Ge2ScGa3S8 (#21) was studied in SevenNet-0 (machine-learned potential), where its atomic volume equals 20 Å^3/atom. Experiment gives ZnS (P63mc) a volume of 19.81 Å³/atom (diffraction). wurtzite ZnS (#186) (initial structure: wurtzite) was studied in DFT (PBEsol), where its atomic volume equals 19 Å^3/atom. Within SevenNet-l3i5 (machine-learned potential), L21 Co2NiGe is found to have an atomic volume of 12 Å^3/atom. Within MACE-MPA-0 (machine-learned potential), Ru3Pd2Ge2Si3 (#65) (under an applied pressure of 1.5 GPa) is found to have an atomic volume of 14 Å^3/atom. Experiment gives unstrained ZrO2 (P42/nmc) a volume of 11.16 Å³/atom (diffraction). t-ZrO2 (+1% [110] uniaxial strain) was studied in DFT (PBE), where its atomic volume equals 12 Å^3/atom. Cs3IBr2 (P-6m2) was studied in PBEsol+D3(BJ), where its atomic volume equals 46 Å^3/atom. Experimentally, Pt (Fm-3m) has a volume of 15.09 Å³/atom (diffraction). Within DFT (PBE), face-centered cubic Pt is found to have an atomic volume of 16 Å^3/atom. In the lab, CaMgC2O6 (R-3) shows a volume of 10.65 Å³/atom (diffraction). dolomite CaMgC2O6 (R-3) was studied in LDA+U, where its atomic volume equals 10 Å^3/atom. Within DFT-LDA, Co2PCl (#160) (under an applied pressure of 2 GPa) is found to have an atomic volume of 14 Å^3/atom. Within PBE+D3(BJ), NbTaO4 (Cm) is found to have an atomic volume of 12 Å^3/atom. Within r2SCAN meta-GGA, RuAl2B6 (#166) is found to have an atomic volume of 8 Å^3/atom. Experimentally, NaInTe2 (I4/mcm) at ambient pressure has a volume of 31.53 Å³/atom (diffraction). Within DFT (PBEsol), NaInTe2 (#140) (under an applied pressure of 0.5 GPa) is found to have an atomic volume of 29 Å^3/atom. L10 AlMn was studied in DFT (PBE), where its atomic volume equals 13 Å^3/atom. Experiment gives SiC (R3m) at ambient pressure a volume of 10.35 Å³/atom (diffraction). Within PET-MAD-S 1.6+D3(BJ) (machine-learned potential), 4H-SiC (under an applied pressure of 8 GPa) is found to have an atomic volume of 10 Å^3/atom. Within PET-MAD-S 1.6 (machine-learned potential), SiSn (#156) is found to have an atomic volume of 27 Å^3/atom. CuFe (#166) was studied in DFT (PBEsol), where its atomic volume equals 11 Å^3/atom. Within DFT (PBE), GaAlP2 (#115) is found to have an atomic volume of 21 Å^3/atom. Experimentally, unstrained LiGaMo2O8 (P-1) has a volume of 12.93 Å³/atom (293 K, diffraction). Within DFT (PBEsol), LiGaMo2O8 (#2) ((010) plane strained biaxially by -1.2%) is found to have an atomic volume of 13 Å^3/atom. As measured, TaPO5 (P21/c) has a volume of 14.08 Å³/atom (diffraction). TaPO5 (#15) was studied in r2SCAN meta-GGA, where its atomic volume equals 13 Å^3/atom. Sc5In2N7 (#12) was studied in DFT (PBEsol), where its atomic volume equals 12 Å^3/atom. When unstrained Mo3Os (Pm-3n) is measured, the volume is 15.33 Å³/atom (diffraction). Within PET-OMat-S (machine-learned potential), A15 Mo3Os (#223) ((001) plane strained biaxially by -2.4%) is found to have an atomic volume of 15 Å^3/atom. As measured, LiCaAlF6 (P-31c) has a volume of 11.63 Å³/atom (diffraction). LiCaAlF6 (#163) was studied in DFT (PBEsol), where its atomic volume equals 12 Å^3/atom. VSnSe4 (#164) was studied in PBE+D3(BJ), where its atomic volume equals 22 Å^3/atom. In2PAs (#115) ((001) plane strained biaxially by +3%) was studied in PET-OMAD-S (machine-learned potential), where its atomic volume equals 27 Å^3/atom.